crystal & symmetry & case & expt. & functional & remark & result \\
\hline
Ca$_3$Li$_2$P$_4$Zn$_2$ & C2/m, #12 & - & - & r2SCAN+rVV10 & - & computed band gap 1.00 eV \\
Nd4Mg3Co2 & P2/m & compare: elements & - & RPBE & 4f levels left out & volume in RPBE 26.67 Å³ per atom; formation energy in RPBE -0.101 eV per atom \\
Au$_5$La$_2$Sn$_3$ & P-4m2, #115 & (001) slab, slab: large & - & DFT-r2SCAN & - & adsorption energy of O by r2SCAN -0.46 eV; adsorption energy of OOH by r2SCAN 3.32 eV; adsorption energy of O less that of OOH by r2SCAN -3.78 eV \\
Ir$_2$Tc & Cmcm, #63 & - & - & DFT-r2SCAN & - & volume 14.1 Å³/atom \\
DyCu₂Ge₂ (112) surface & #139 & - & - & DFT-PBEsol & - & surface energy 1.39 J/m2 \\
CdCu$_2$GeSe$_2$Te$_2$ & C2, #5 & (11-1) slab & - & DFT-r2SCAN & may be polar & surface energy 0.42 J/m2 \\
Cu3AsS4 & I-42m & - & Cu3AsS4 (phase not stated): shear modulus = 47.5 GPa (298 K, ultrasound), Young's modulus = 132 GPa (298 K) & r2SCAN+rVV10 & - & shear modulus 35 GPa; Young's modulus 93 GPa \\
Ag32Sn7OsSe32 & Cm & - & - & r2SCAN+rVV10 & - & magnetic moment 0.00 μB/atom \\
O$_2$RbSm & R-3m, #166 & - & volume = 18.23 Å³/atom (diffraction) & DFT-r2SCAN & - & volume 18.2 Å³/atom \\
GeV2O6 & P-1 & (01-2) surface & - & DFT-r2SCAN & - & surface energy 0.62 J/m2 \\
Bi$_3$NbO$_7$ & C222$_1$, #20 & (001) slab & - & band alignment in G0W0 (on r2SCAN's bands) & from the mean of two faces 1.1 eV apart; about 1.3 eV less on a face of like energy & ionisation energy by G0W0 at the most stable face 6.05 eV; electron affinity by G0W0 2.86 eV \\
NaLaPdO3 & C2/m & - & - & DFT-r2SCAN & - & shear modulus 38 GPa; Young's modulus 100 GPa \\
Al$_3$BaIr & Imma, #74 & (101) slab & - & r2SCAN+rVV10 & - & work function 2.84 eV \\
Fe$_{13}$O$_{30}$Ti$_7$ & P1, #1 & - & - & r2SCAN+U & - & magnetic moment 0.24 μB/atom \\
Mg$_4$O$_7$Te & F-43m, #216 & - & - & DFT-HSE06 & - & computed least direct gap 2.63 eV; computed band gap with spin-orbit coupling 2.63 eV; density 3.56 g/cm³; energy above competing phases 227 meV/atom \\
Ca2FeN2 & C2/m & - & - & DFT-r2SCAN & - & shear modulus 45 GPa; Young's modulus 114 GPa \\
Ga$_2$MnTi & P4/mmm, #123 & (111) slab & - & DFT-r2SCAN & on (111), next to Mn and Ti & barrier to splitting gaseous CH4 in r2SCAN 1.15 eV; transition-state energy for splitting CH4 in r2SCAN 1.15 eV \\
Fe5Pd & Cmmm & - & - & DFT-r2SCAN & - & mean energy of a set of vacancies 1.73 eV \\
CuNbSi & P4/nmm, #129 & (110) slab & - & DFT-r2SCAN & - & work function 4.48 eV \\
InLa$_3$O$_6$ & Cmc2$_1$, #36 & - & - & DFT-r2SCAN & - & volume 16.4 Å³/atom \\
GaN$_2$Zr$_4$ & Cmcm, #63 & - & - & DFT-r2SCAN & - & volume 15.7 Å³/atom \\
Ni4FeS4 & I-42m & (101) surface & - & DFT-r2SCAN & - & work function 5.28 eV \\
B$_2$Fe$_2$Rh & P4/mbm, #127 & (100) slab & - & DFT-r2SCAN & - & surface energy 2.35 J/m2 \\
Ti3Ge2 & P4/mbm & (111) surface & - & DFT-PBEsol & - & work function 4.26 eV \\